First-principles data

When tetragonal Li$_{2}$VF$_{6}$ [P4$_{2}$/mnm] is calculated with r2SCAN+U, the formation energy is -3.15 eV/atom. When orthorhombic Ca$_{2}$CoFeO$_{5}$ [Pmc2$_{1}$] is calculated with a study of an altermagnet's splitting in HSE06 (with r2SCAN's k-mesh correction) (remark: from a coarse k-mesh), the mean altermagnetic splitting in HSE06 is 0.016 eV. We ran r2SCAN on orthorhombic CsAuGa [Cmce] and found that its volume is 38.2 Å³/atom. When Ga₂NaS₄Tl [P4/mcc, No. 124] is calculated with HSE06, the calculated band gap is 2.65 eV. When tetragonal NpCoB$_{4}$ [I4/mmm] is calculated with r2SCAN (remark: the magnetic order is undecided), the largest atomic moment is 3.20 μB, the magnetisation is 0.72 T and the size of the spin polarisation at Fermi level is 60 %. We ran PBE on D022 VAl$_{3}$ and found that its volume is 14.8 Å³/atom. We ran HSE06 on CuHS [P212121] and found that its band gap by HSE06 is 3.01 eV. When K2NiF4-type Ba$_{2}$ZrO$_{4}$ is calculated with the RPA on the volume (on PBEsol's orbitals), the volume by the RPA is 16.88 Å³ per atom. Measurements on Ba2ZrO4 (I4/mmm) find a volume of 17.16 Å³/atom (diffraction). We ran G0W0 with the Bethe-Salpeter equation (from r2SCAN) on tetragonal Be$_{5}$(BF$_{4}$)$_{2}$F$_{8}$ [P$\bar{4}$] and found that its calculated optical gap by G0W0 and the Bethe-Salpeter equation is 11.54 eV, its energy of the lowest direct exciton by G0W0 and the Bethe-Salpeter equation is 11.55 eV and its calculated binding energy of the exciton that the optical gap counts is 2.73 eV. We ran r2SCAN on ZrCrP [P4/nmm] and found that its net magnetic moment is 0.00 μB/atom. We ran r2SCAN+rVV10 on Bi3InO5Te [Pc] and found that its net magnetic moment is 0.00 μB/atom. When tetragonal MnOF$_{2}$ [P4/mbm] is calculated with r2SCAN+U, the density is 3.52 g/cm³ and the states at Fermi level is 0.342 per eV per atom. We ran HSE06 on hexagonal TlMo$_{3}$Se$_{3}$ [P6$_{3}$/m] and found that its calculated band gap is 0.00 eV. When it is measured, the band gap is 0 eV (Fe3Te3Tl type, a metal, no gap). When Lu4Ni [Pbcm] is calculated with PBE, the volume is 25.3 Å³/atom. We ran r2SCAN+rVV10 on orthorhombic ReBr$_{4}$ [Cmmm] and found that its formation energy is -0.34 eV/atom. We ran r2SCAN on Th12Co6Zn [Im-3] and found that its volume is 25.4 Å³/atom. When monoclinic CrTiTaO$_{6}$ [Cm] is calculated with r2SCAN, the volume is 10.7 Å³/atom. We ran r2SCAN+U on trigonal BaFeO$_{3}$ [P$\bar{3}$m1] and found that its density is 6.25 g/cm³, its energy above competing phases is 17 meV/atom and its states at Fermi level is 0.09 per eV per atom. In experiments on BaFeO3 (perovskite type), the density is 6.303 g/cm³ (X-ray cell volume). We ran r2SCAN+U on monoclinic LiFeF$_{4}$ [P2$_{1}$/c] and found that its spin polarisation of a current along its best direction is 0.0 %, its largest altermagnetic splitting is 0.00 eV, its mean altermagnetic splitting is 0.000 eV and its lead of the best altermagnetic order over the best other is -0.5 meV per magnetic atom. We ran r2SCAN on cubic Nb$_{6}$IrSi [Pm$\bar{3}$] and found that its density is 9.59 g/cm³, its energy above competing phases is 61 meV/atom, its cohesive energy is 6.73 eV/atom and its states at Fermi level is 0.95 per eV per atom. We ran r2SCAN+U on Cr2VO6 [C2/m] and found that its largest atomic moment is 2.14 μB, its magnetisation is 0.67 T, its size of the spin polarisation at Fermi level is 100 % and its lead of parallel spins over the best other order is 19 meV per magnetic atom. We ran DD-r2SCANH with spin-orbit coupling on tetragonal Sr$_{2}$GeP$_{4}$ [P$\bar{4}$c2] and found that its excess of the least direct gap over the band gap by DD-r2SCANH is 0.31 eV. When NaMnGe [P4/nmm] is calculated with r2SCAN, the net magnetic moment is 1.30 μB/atom. We ran r2SCAN on rhombohedral LuMg$_{2}$RuO$_{6}$ [R3] and found that its net magnetic moment is 0.00 μB/atom.